First-principles data

Al₂In₂N₂PAs (space group Pmm2), -1% equibiaxial strain in (100) / LDA / D(E) averaged from about 0.2 eV below to about 0.2 eV above EF: 0.191 states/eV per atom
PbHg₄Te₅ (space group Imm2) / GW (G0W0@r2SCAN) / theoretical smallest valence-to-conduction band gap at the same k-point: 1.055 eV
ScPdSn (space group F4̄3m) / HSE06 / enthalpy of formation: -0.96 eV/atom
SnF₃ (space group Fm3̄m) / r2SCAN / a-axis length: 8.702 Å / D_calc: 3.542 g/cc / average nearest-neighbor distance: 2.028 Å [measured: a = 8.321 Å (γ, ordered ReO3 type, 497 K, neutron powder diffraction)]
InGa₃Ge₄O₁₄ (space group R3̄m) / HSE06 / highest zone-center phonon frequency of the computed cell: 924.8 cm-1
Zr₆CN₅ (space group P3̄m1) / PBEsol (remark: without LO-TO splitting) / maximum zone-center phonon frequency (no LO-TO splitting): 598 cm-1
TiSiC₂ (space group P3m1), uniaxial strain ε = -2% along [0001] / PET-MAD-S 1.6 (machine-learned potential) / elastic strain energy: 2.538 meV/atom / uniaxial stress (+ tensile, − compressive): -3.264 GPa
Zr₂S₃Te (space group P3m1), lattice parameters set to Pt₂S₃Te values / r2SCAN+D3(BJ) / theoretical band gap Eg: 0.00 eV
Sr2NiI6 (space group C2/m) / r2SCAN+rVV10 / lowest ω_opt(Γ) (< 0 if imaginary): -34.30 cm-1
SrInAlTe₄ (space group P4/nbm) / r2SCAN / effective mass of electrons: 0.24 m_0
Pb₄SnSSe₄ (space group R3m) / rVV10 (remark: doubtful: it includes the strain energy of another functional's geometry) / enthalpy of formation: -0.56 eV/atom
BaZn₃Si (space group R3m) / r2SCAN / D(E) averaged from about 0.2 eV below to about 0.2 eV above EF: 0.446 states/eV per atom
LaTaO4 (space group Cmc21), -1.5% biaxial strain in the (100) plane / PET-MAD-S 1.6 (machine-learned potential) / volume: 13.3 Å^3/atom [measured: unstrained LaTaO4 (Cmc21): volume 13.61 Å³/atom (diffraction)]
SrYSi (space group I4/mmm) / PET-OMAD-S (machine-learned potential) / K0: 41 GPa
Cr₂Ni₃Pt₃ (space group Fmmm) / rev-vdW-DF2 (remark: doubtful: it includes the strain energy of another functional's geometry) / excess enthalpy over a mechanical mixture of Pm3̄m CrPt₃ and Pm3̄m CrNi₃: -26.8 meV/atom
Mg₂PbSnSe₄ (space group P2/m), lattice parameters set to Mg₂PbSnS₄ values / M08-HX / theoretical band gap Eg: 2.27 eV
TiAgZn (space group P6̄m2) / HSE06 / single-crystal elastic constant C13: 59.51 GPa / single-crystal elastic constant C33: 206.9 GPa / single-crystal elastic constant C44: 14.97 GPa / Poisson's ratio (Hill): 0.344 / longitudinal acoustic velocity (polycrystalline average): 4.609 km/s / transverse wave speed cT in a polycrystalline solid: 2.246 km/s
Al3P2As (space group P63mc) / PET-MAD-S 1.6+D3(BJ) (machine-learned potential) (remark: without LO-TO splitting) / maximum zone-center phonon frequency (no LO-TO splitting): 484 cm-1
W₆PtAl (space group Pm3̄) / PBEsol (remark: without LO-TO splitting) / maximum zone-center phonon frequency (no LO-TO splitting): 335 cm-1
NbTaC₂ (space group R3̄m) / r2SCAN / phonon-induced electrical resistivity parallel to the basal plane at 300 K: 23.13 μΩ cm / phonon-limited electrical resistivity ρc at 300 K: 26.23 μΩ cm / λ: 0.954 / mean free path le of conduction electrons at 300 K: 3.414 nm
Fe₂Co (space group I4/mmm) / OFR2 / net magnetization: 2.36 μB per atom
TiRuNiAl (space group F4̄3m) / PBEsol / volume: 13.1 Å^3/atom
V₄C₃ (space group Cmmm) / vdW-DF2 (remark: doubtful: it includes the strain energy of another functional's geometry) / enthalpy of formation: -0.46 eV/atom
Nb₅Mo₃C₄ (space group Cm) / HSE03 / volume: 13.3 Å^3/atom